DFT results

At the HSE06 hybrid DFT level, the (11-20) surface of rubidium hexafluororuthenate(V) (R-3m) (7.8 Å film) shows an electron affinity of 6.01 eV.
At the DFT (PBEsol) level, a (101) film of Zr2Ge (about 10 Å thick, with Si for the outermost Ge) shows a work function of 3.44 eV.
At the HSE06 hybrid DFT level, an In atom occupying a Hg lattice site (site 3 of 3) in BeHg3S4 (P1) (1 in 12) (remark: doubtful: it includes the strain energy of another functional's geometry) shows a substitution energy of -0.23 eV.
At the DFT (PBEsol) level, PdTeI(001) (P42/mmc) (8.4 Å film) shows a density of states within about 0.2 eV of the Fermi level of 0.584 states/eV per atom.
According to r2SCAN meta-GGA, CoPt2(001) (I41/amd) (11.4 Å film) has a mean distance to the nearest neighbour of 2.677 Å, a distance between the film's outermost nuclei of 9.656 Å and a shortest distance between two atoms of 2.627 Å.
At the BEEF-vdW level, a neutral S-on-Ni antisite in gersdorffite (nickel arsenic sulfide) (P213) (24-atom cell, from the pure elements) shows a defect formation energy of 1.93 eV.
According to DFT (PBEsol), iron disilicide(101) (P4/mmm) (11.9 Å film) has a work function of 4.61 eV. In the lab, FeSi2 (Cmce) shows a work function of 4.7 eV (film, ultraviolet photoelectron spectroscopy).
According to MACE-MPA-0 (machine-learned potential), neutral interstitial La in La2RuAgC (P4/mmm) (30-atom cell, from the pure elements) has a defect formation energy of 3.45 eV.
At the DFT (PBEsol) level, a Fe atom occupying a Pt lattice site in Mn3PtNi4 (Cmmm) (1 in 4) shows a density of states within about 0.4 eV of the Fermi level of 1.015 states/eV per atom, a spin polarisation near the Fermi level of 16.72 %, a net spin moment of the cell of 53.8 μB and a largest spin moment on one atom of 3.397 μB.
According to PET-OMAD-S (machine-learned potential), a neutral N vacancy defect (next to 3 Ge and 1 In) in Zn3In2Ge3N8 (Cmm2) (32-atom cell, from the pure elements) has a defect formation energy of 2.00 eV.
At the BEEF-vdW level, MgAgCl3(001) (P21/m) (17.7 Å film) (remark: doubtful: it includes the strain energy of another functional's geometry) shows a surface energy of 0.11 J/m².
At the WC level, MgCdZnS3 (Imm2) shows a computed band gap of 1.86 eV.